Simulation summary

Calculations on Pb2NiWO6 (Fm-3m) (+1% uniaxial strain along [001]) with r2SCAN meta-GGA yield a largest spin moment on one atom of 1.701 μB, an energy relative to the unstrained cell of 0.548 meV/atom and a uniaxial stress, positive in tension of 1.527 GPa. Calculations on Mo2WSi6 (C222, No. 21) (-0.8% uniaxial strain along [010]) with GGA-PBEsol yield a volume of 13 Å³/atom. Calculations on Al2AsSb (R3m, No. 160) (+2.4% biaxial strain in the (10-10) plane, other dimensions held) with revPBE+D3(BJ) yield a lowest optical phonon at the zone centre (negative if imaginary) of 61.80 cm⁻¹. With r2SCAN meta-GGA, we obtain for MoTiN2 (P-6m2, No. 187) (on the lattice of ZrMoN2) a mean distance to the nearest neighbour of 2.102 Å and a mean distance from the Ti site to its 5 nearest neighbours of 2.156 Å. Calculations on NiPd2Co2Fe5 (Amm2, No. 38) with EAM (force field) (remark: doubtful: it relaxed to a cell whose proportions differ from the given one's by over 8%) yield a volume of 12 Å³/atom. Calculations on ZrMgH6 (R-3m, No. 166) (on the lattice of CdZrH6) with GGA-PBE (remark: doubtful) yield a density of states within about 0.2 eV of the Fermi level of 0.045 states/eV per atom. With GGA-PBE, we obtain for Os2B3C (Pmn21, No. 31) (at 4 GPa) a longest distance from B to its first shell of neighbours of 1.888 Å and a change in volume of -1.240 %. With GGA-PBEsol, we obtain for Sc3RuIr2P3 (Amm2) (+2% biaxial strain in the (010) plane, other dimensions held) a mean distance to the nearest neighbour of 2.529 Å, a shortest distance from P to its first shell of neighbours of 2.452 Å and a longest distance from P to its first shell of neighbours of 2.751 Å. With GGA-PBE, we obtain for Pb2Co2RuMn (P-3m1, No. 164) (-0.75% uniaxial strain along [1-100]) a lattice constant a of 4.387 Å, a lattice constant c of 5.700 Å, a density of 11.97 g/cm³, a mean distance to the nearest neighbour of 2.671 Å, a shortest distance from Pb to its first shell of neighbours of 2.634 Å and a longest distance from Pb to its first shell of neighbours of 3.066 Å. With GGA-PBEsol, we obtain for RuZrSi (P-62m, No. 189) (at 3 GPa) a density of states within about 0.2 eV of the Fermi level of 0.436 states/eV per atom. Calculations on zinc-blende GeC (F-43m, No. 216) with PBEsol+D3(BJ) yield a volume of 12 Å³/atom. In experiments on MnGeO3 (orthopyroxene (enstatite type), Pbca), the density is 4.777 g/cm³ (X-ray lattice constants). Calculations on MnGeO3 (R3c, No. 161) with GGA-PBE yield a lattice constant a of 5.197 Å, a lattice constant c of 13.32 Å, a density of 5.615 g/cm³, a mean distance to the nearest neighbour of 1.946 Å, a shortest distance from O to its first shell of neighbours of 1.911 Å and a longest distance from O to its first shell of neighbours of 2.308 Å. Calculations on Nb3Ti2N5 (C2/m, No. 12) with optB88-vdW (remark: doubtful: it includes the strain energy of another functional's geometry) yield an energy of formation of -1.7 eV/atom. Experiment gives InS (Pnnm) a = 4.443, b = 10.642, c = 3.94 Å (diffraction, on the paper's own axes). Experiment gives unstrained InS (Pnnm) a density of 5.18 g/cm³. Calculations on InS (Pnnm, No. 58) (+2.4% biaxial strain in the (100) plane) with GGA-PBE yield a lattice constant a of 4.643 Å, a lattice constant b of 10.94 Å, a lattice constant c of 4.093 Å, a density of 4.694 g/cm³, a mean distance to the nearest neighbour of 2.555 Å and a shortest distance from S to its first shell of neighbours of 2.555 Å. Calculations on NbScSr2O6 (I4/m, No. 87) with revTPSS yield a calculated band gap of 3.0 eV. Calculations on Ga2In2SeTe3 (Fmm2, No. 42) (+3% biaxial strain in the (100) plane) with r2SCAN meta-GGA yield a calculated band gap of 0.8 eV.